{"compound": "P", "space_group": "R-3m", "system": "input structure in space group C2/m", "method": "r2SCAN+D3(BJ)", "calculated band gap [eV]": 0.00, "measured": "P (black phosphorus, Cmce): band gap 0.3 eV (direct)"}
{"compound": "Al3MoSc2Ti2", "space_group": "I-4m2", "method": "HSE06", "volume [Å³/atom]": 17.3}
{"compound": "MoSi3C4", "space_group": "Fmm2", "system": "Aem2 order", "method": "PBEsol", "volume [Å³/atom]": 11.1}
{"compound": "CuNi4Sn", "space_group": "C2/m", "method": "SevenNet-0 (machine-learned potential)", "lowest optical phonon at the zone centre (negative if imaginary) [cm⁻¹]": 105.6}
{"compound": "CdHf", "space_group": "P4/nmm", "method": "PBEsol", "density of states within about 0.2 eV of the Fermi level [states/eV per atom]": 0.610, "mean Fermi velocity [10⁵ m/s]": 4.422, "shear modulus (Hill average) [GPa]": 40.28, "Young's modulus (Hill average) [GPa]": 105.7, "elastic constant C11 [GPa]": 182.7, "elastic constant C12 [GPa]": 29.36}
{"compound": "2H-S2Ta", "space_group": "P63/mmc", "method": "LDA", "remark": "doubtful: it includes the strain energy of another functional's geometry", "energy relative to the R-3m structure [meV/atom]": -23.61}
{"compound": "Ba2Pb2As2O", "space_group": "I4/mmm", "method": "LDA", "remark": "doubtful: it includes the strain energy of another functional's geometry", "formation energy [eV/atom]": -0.99}
{"compound": "Mo4Cr3WMn4Al4", "space_group": "P-43m", "method": "SevenNet-l3i5 (machine-learned potential)", "formation energy [eV/atom]": -0.08}
{"compound": "As2KMg4P", "space_group": "P4/mmm", "method": "HSE06", "lattice constant a [Å]": 4.389, "lattice constant c [Å]": 10.29, "density [g/cm³]": 2.655, "mean distance to the nearest neighbour [Å]": 2.757, "shortest distance from Mg to its first shell of neighbours [Å]": 2.592, "longest distance from Mg to its first shell of neighbours [Å]": 2.733}
{"compound": "Au4Ni", "space_group": "I4/mmm", "method": "PET-OMat-S (machine-learned potential)", "shear modulus (Hill average) [GPa]": 21.40, "Young's modulus (Hill average) [GPa]": 61.18, "elastic constant C11 [GPa]": 159.5, "elastic constant C12 [GPa]": 135.6, "elastic constant C13 [GPa]": 138.1, "elastic constant C33 [GPa]": 157.6}
{"compound": "C12H14Cl2N2O8", "space_group": "P-1", "system": "at 1.5 GPa", "method": "r2SCAN+D3(BJ)", "volume [Å³/atom]": 9.2, "measured": "C12H14Cl2N2O8 (P-1) at ambient pressure: volume 10.17 Å³/atom (120 K, diffraction)"}
{"compound": "Ag2GeMnSe4", "space_group": "I-42m", "method": "PET-OMat-S (machine-learned potential)", "volume [Å³/atom]": 26.1}
{"compound": "Au3Ga", "space_group": "Pnma", "method": "PBEsol", "density of states within about 0.4 eV of the Fermi level [states/eV per atom]": 0.248, "energy relative to the Immm structure [meV/atom]": 5.88}
{"compound": "Co2Ir", "space_group": "P-3m1", "method": "LDA", "magnetic moment [μB/atom]": 0.00}
{"compound": "ordered Hf0.75Ti0.25S2", "space_group": "R-3m", "method": "rSCAN", "calculated band gap [eV]": 0.85}
{"compound": "ordered Sn0.2Ge0.8Se", "space_group": "Immm", "system": "uniaxial strain ε = +2% along [001]", "method": "r2SCAN", "volume [Å³/atom]": 23.5}
{"compound": "Cd7O3Te4", "space_group": "R3m", "method": "r2SCAN", "formation energy [eV/atom]": -0.58}
{"compound": "Ba2CoLaO6", "space_group": "Fm-3m", "method": "SCAN", "density of states within about 0.2 eV of the Fermi level [states/eV per atom]": 0.556, "spin polarisation near the Fermi level [%]": -99.96, "largest spin moment on one atom [μB]": 1.350}
{"compound": "Ta5Mn4Fe", "space_group": "P4/mmm", "method": "PBEsol", "magnetic moment [μB/atom]": 0.06}
{"compound": "CrO2", "space_group": "R3m", "system": "on the lattice of MoO2", "method": "r2SCAN+D3(BJ)", "remark": "doubtful: the result may have an error that comes from the set-up or the analysis", "shear modulus (Hill average) [GPa]": 44.38, "Young's modulus (Hill average) [GPa]": 98.20, "elastic constant C11 [GPa]": 257.7, "elastic constant C12 [GPa]": 68.36, "elastic constant C13 [GPa]": -13.16, "elastic constant C44 [GPa]": 22.56}
{"compound": "AsCl6Cs", "space_group": "R-3m", "method": "r2SCAN", "calculated band gap [eV]": 1.23}
{"compound": "Al2Pd5Y", "space_group": "I4/mmm", "method": "PBEsol", "density of states within about 0.2 eV of the Fermi level [states/eV per atom]": 0.264}
{"compound": "ordered AgInS0.5Te1.5", "space_group": "C2", "method": "r2SCAN", "volume [Å³/atom]": 31.4}
{"compound": "MgN2W", "space_group": "P63/mmc", "system": "(0001)-plane biaxial strain: +1%", "method": "HSE06", "calculated smallest direct gap [eV]": 2.398, "hole mass (harmonic mean over directions) [m_e]": 0.350, "energy relative to the unstrained cell [meV/atom]": 4.645, "mean in-plane stress, positive in tension [GPa]": 7.682}